DFT results

crystal  space group  case  expt.  functional  remark  bulk modulus K [GPa]
Lu2InGaO6  P-3m1  -  -  MACE-MPA-0+D3(BJ) (machine-learned potential)  -  151
B3AlP3Sb  Amm2  -  -  PET-MAD-S 1.6 (machine-learned potential)  -  118
B4 MgS  -  -  MgS (Fm-3m): bulk modulus 78.9 GPa  DFT (PBE)  -  56
Pb3SSe2  P-3m1  -  -  DFT-LDA  -  59
In2Ga2NAs3  Pm  -  -  MACE-MPA-0+D3(BJ) (machine-learned potential)  -  66
SmMn2AlAs  I4mm  -  -  SevenNet-0 (machine-learned potential)  -  78
ordered Mg0.5Zn0.5SiO3  R3  -  -  SevenNet-l3i5 (machine-learned potential)  -  186
ScBN2  P4/mmm  -  -  DFT (PBE)  -  200
fcc Ir  -  -  bulk modulus 355 GPa (fcc)  SevenNet-0 (machine-learned potential)  -  317
MoPb2  P6222  -  -  PET-OMat-S (machine-learned potential)  -  92
PbGe3Se4  Cm  -  -  PET-OMat-S (machine-learned potential)  -  32
ZrAl  P4/mmm  -  -  r2SCAN meta-GGA  -  109
wurtzite SiGe  P63mc  -  -  DFT (PBEsol)  -  81
ordered Ga0.5Al0.5As  Pmn21  at the lattice parameters of GaAlP2  -  MACE-MPA-0+D3(BJ) (machine-learned potential)  -  122
In2AuSb3  P-3m1  -  -  DFT (PBEsol)  -  56
zinc-blende Si0.5Sn0.5  -  -  -  CHGNet 0.3.0 (machine-learned potential)  -  77
α-Ta  -  -  bulk modulus 196 GPa (298 K)  LAK  -  197
Re2S3Se  P3m1  -  -  PBE+D3(BJ)  -  50
CSi2  P3m1  -  -  DFT (PBEsol)  -  142
NbP  I41md  -  bulk modulus 207 GPa (synchrotron XRD in a diamond anvil cell)  r2SCAN meta-GGA  -  196
Mg2TeSe  P-6m2  -  -  PET-OMat-S (machine-learned potential)  -  52
Mg2YCAs  P4mm  -  -  PET-OMAD-S (machine-learned potential)  -  75
MoNi2Al  Fm-3m  -  -  r2SCAN meta-GGA  -  215
ordered GaP0.25As0.5Sb0.25  Amm2  -  -  DFT (PBE)  -  58
CsCl-type TiCo  -  -  bulk modulus 154 GPa  DFT (PBE)  -  163
CuAu-I ordered In0.5Ga0.5As  -  -  -  DFT (PBEsol)  -  61
InGaSe3  Cm  -  -  PET-MAD-S 1.6 (machine-learned potential)  doubtful: it relaxed to a cell whose proportions differ from the given one's by over 8%  33
ZrPCl  P3m1  -  -  PBE+D3(BJ)  -  32
B2 RuHf  Pm-3m  -  -  r2SCAN meta-GGA  doubtful  212
CsSnBr3  Pm-3m  at the lattice parameters of CsSnI3  -  DFT-LDA  -  12
HfZr2NbN4  Cmmm  -  -  PET-OMAD-S (machine-learned potential)  -  259
VWTi2O8  Pmmm  -  -  SevenNet-l3i5 (machine-learned potential)  doubtful: it relaxed to a cell whose proportions differ from the given one's by over 8%  222